With HSE, we obtain for Ta4Ru in I4/m a calculated Eg of 0.00 eV. Calculations on TiCrN in No. 129 with SCAN yield a calculated Eg of 0.00 eV. Experimentally, unstrained Cu2SiS3 (Cc) has a band gap of 2.56 eV (powder). Calculations on monoclinic Cu2SiS3 in Cc (+1.8% shear strain between [100] and [010]) with DD-RSH-CAM yield a calculated Eg of 3.02 eV. Calculations on AuRhSe2 in P63/mmc with N12 yield a calculated Eg of 0.15 eV. With HISS, we obtain for Ta5Pt in C2/m a calculated Eg of 0.00 eV. Calculations on Bi2Si3O9 in No. 176 (at p = 2 GPa) with BLYP yield a calculated Eg of 3.65 eV. Calculations on HgHfN2 in No. 156 with B3PW91 yield a calculated Eg of 1.70 eV. When unstrained BaCu2Se2 (Pnma) is measured, the band gap is 1.63 eV (diffuse reflectance). Calculations on orthorhombic BaCu2Se2 (biaxial ε∥ = -1.2%, (001) plane) with GW (G₀W₀@HSE06) yield a calculated Eg of 1.63 eV. With HSE, we obtain for Ag5Cu3 in I4mm (-2% uniaxial strain along [100]) a calculated Eg of 0.00 eV. Calculations on alpha-O in C2/m (+2% uniaxial strain along [010], other dimensions held) with HSE06+D3 (remark: doubtful: two programs disagree under rVV10) yield a calculated Eg of 4.45 eV. Experimentally, unstrained SrCuSF (P4/nmm) has a band gap of 3.1 eV. Calculations on SrCuSF in No. 129 ([001] axis strained uniaxially by -2.4%) with HSE yield a calculated Eg of 2.90 eV. With r²SCAN, we obtain for In5GaAlN7 in No. 160 ([0001] axis strained uniaxially by -0.5%) a calculated Eg of 1.11 eV. With HSE, we obtain for Ca2Ni3CuSiGe in No. 156 a calculated Eg of 0.00 eV. Calculations on Ag9Cu in No. 47 with r²SCAN yield a calculated Eg of 0.00 eV. Calculations on Al5N2P2Bi in No. 119 with vdW-DF3-opt1 yield a calculated Eg of 0.00 eV. Calculations on Hf3SSe3Te2 in No. 156 with N12-SX yield a calculated Eg of 0.00 eV. With DD-r²SCANH, we obtain for XeF4 in I4/m (+1.5% shear strain between [001] and [110]) a calculated Eg of 7.93 eV. With HSE, we obtain for 2H-CuAlO2 in P63/mmc (+4.5% shear strain between [1-100] and [0001]) a calculated Eg of 3.47 eV. With LC-ωPBE, we obtain for CrO2Cl2 in No. 4 a calculated Eg of 9.07 eV. With MGGAC, we obtain for LiAgScAlS4 in No. 82 (keeping the LiAgAlGaS4 lattice) a calculated Eg of 2.99 eV. With DD-r²SCANH, we obtain for BaB2F8 in No. 164 a calculated Eg of 13.95 eV. With HSE, we obtain for La2Zr2O7 (lanthanum zirconium oxide) in No. 227 (at p = 6 GPa) a calculated Eg of 5.65 eV. With HSE06+D3(BJ), we obtain for C2HBr5 in No. 62 (at p = 1.5 GPa) a calculated Eg of 4.01 eV. Calculations on TaHf2S4Se2 in P3m1 with HSE06+D3(BJ) yield a calculated Eg of 0.00 eV.